Calculations on Sc<sub>4</sub>La<sub>3</sub>BiO<sub>12</sub> [#1] ((001) in-plane biaxial strain of +2%) with PET-MAD-S 1.6 (machine-learned potential) yield an atomic volume of 13.8 Å³ per atom.

With optB88-vdW, we obtain for CaWO4 [I41/a] an atomic volume of 13.2 Å³ per atom. Experiment gives it a volume of 13.03 Å³/atom (diffraction).

Calculations on Bi2Te3-type indium(III) telluride with HSE06+D3(BJ) yield an atomic volume of 28.9 Å³ per atom. In the lab, In2Te3 (F-43m) shows a volume of 35.18 Å³/atom (diffraction).

Calculations on MnGe<sub>4</sub>S<sub>2</sub>Se<sub>3</sub> [#160] with PET-OMat-S (machine-learned potential) (remark: not the ground state) yield an atomic volume of 22.0 Å³ per atom.

With LDA, we obtain for ordered Sn$_{0.5}$Ge$_{0.5}$S$_{0.25}$Te$_{0.25}$Se$_{0.5}$ [Pm] an atomic volume of 24.4 Å³ per atom.

With rVV10, we obtain for Zr<sub>2</sub>S<sub>2</sub>SeTe [#156] an atomic volume of 25.7 Å³ per atom.

Calculations on Rb<sub>2</sub>VMnF<sub>6</sub> [#225] with PBEsol+U yield an atomic volume of 15.0 Å³ per atom.

With r2SCAN, we obtain for RbSnSb [#160] an atomic volume of 39.4 Å³ per atom.

Calculations on rhombohedral Ir<sub>3</sub>Te<sub>8</sub> with PBEsol yield an atomic volume of 24.0 Å³ per atom.

Calculations on AgNi<sub>2</sub>AlO<sub>4</sub> [#121] with HSE06 yield an atomic volume of 11.9 Å³ per atom.

With PBEsol, we obtain for ZrTiNi<sub>2</sub>Ge<sub>4</sub> [#99] (at p = 5 GPa) an atomic volume of 14.5 Å³ per atom.

Calculations on Sn<sub>2</sub>Ge<sub>3</sub>SeTe<sub>4</sub> [#160] ((11-20) in-plane biaxial strain of -2.4%) with rVV10 yield an atomic volume of 29.2 Å³ per atom.